DFT results

| Formula | Space group | System | experiment | Theory | Result |
|---|---|---|---|---|---|
| tetragonal GaCo9Sc2 | P4/mmm, tetragonal | - | - | GGA-PBEsol | electronic DOS in a window of about ±0.4 eV centered on the Fermi energy 1.368 states/eV per atom; spin polarization around the Fermi energy -68.77 %; largest atomic spin magnetic moment 1.616 μ_B |
| chlorothiazide (C7H6ClN3O4S2) | P1, triclinic | under biaxial strain of +1% in the (001) plane | unstrained C7H6ClN3O4S2 (P1): volume = 11.34 Å³/atom (130 K, diffraction) | r2SCAN+D3(BJ)-ATM | average volume per atom 11 Å3/atom |
| tetragonal FeMnV2Ta4 | P4/mmm, tetragonal | - | - | PBEsol+DMFT | maximum dynamically screened moment of a d shell in the paramagnetic state 0.323 μ_B; highest instantaneous on-site magnetic moment of the d electrons 1.861 μ_B; m*/m_band 1.283 |
| trigonal KCsSeF6 | P312, trigonal | - | - | r²SCAN | strong-absorption onset (α = 10 μm⁻¹) 4.929 eV; spectral reflectance at 589 nm 4.924 %; index of refraction at 589 nm 1.570; k at 589 nm 0.000; index of refraction at 193 nm 1.399; k at 193 nm 0.000 |
| monoclinic In2Ni4Au3 | C2/m, monoclinic | under biaxial strain of +1% in the (001) plane | - | HSE | electronic DOS in a window of about ±0.2 eV centered on the Fermi energy 0.296 states/eV per atom; strain energy per atom 2.505 meV per atom; average in-plane stress (tensile positive) 2.607 GPa |
| Cu2HfP2 | P-3m1 | - | - | HSE | calculated bandgap 0.0 eV |
| monoclinic ordered Zr0.5Ti0.5O2 | P2/c, monoclinic | under biaxial strain of -2% in the (010) plane | - | GGA-PBEsol | average volume per atom 10 Å3/atom |
| Mg4Sn3GeAs8 | P1 | -1% uniaxial strain along [001] | - | GGA-PBEsol | average volume per atom 27 Å3/atom |
| tetragonal AlKSe2 | I-42d, tetragonal | at a pressure of 4 GPa | - | HSE | calculated bandgap 3.8 eV |
| tetragonal Cu4Pt5Rh | P4/mmm, tetragonal | - | - | PET-OMat-S (machine-learned potential) | average volume per atom 14 Å3/atom |
| orthorhombic NbLi3S2Se2 | Cmm2, orthorhombic | - | - | SOGGA | average volume per atom 28 Å3/atom |
| La4RhAg3 | Pmm2 | -1.5% biaxial strain in the (100) plane | - | r²SCAN | electronic DOS in a window of about ±0.2 eV centered on the Fermi energy 0.836 states/eV per atom; strain energy per atom 2.852 meV per atom; average in-plane stress (tensile positive) -1.081 GPa |
| tetragonal Pt7Hf | I4/mmm, tetragonal | - | - | MACE-MPA-0 (machine-learned potential) | bulk elastic modulus 236 GPa |
| cubic Al2Rh | Fm-3m, cubic | - | - | rSCAN | calculated bandgap 0.0 eV |
| Zn2Pb3S3Se2 | Imm2 | - | - | PET-OMat-S (machine-learned potential) | wavenumber of the lowest-lying optical phonon at the Brillouin zone centre (negative if imaginary) -122.9 cm⁻¹ |
| BiOF | R-3m | - | BiOF (P4/nmm): band gap = 3.6 eV (direct) | rVV10 | calculated bandgap 2.7 eV |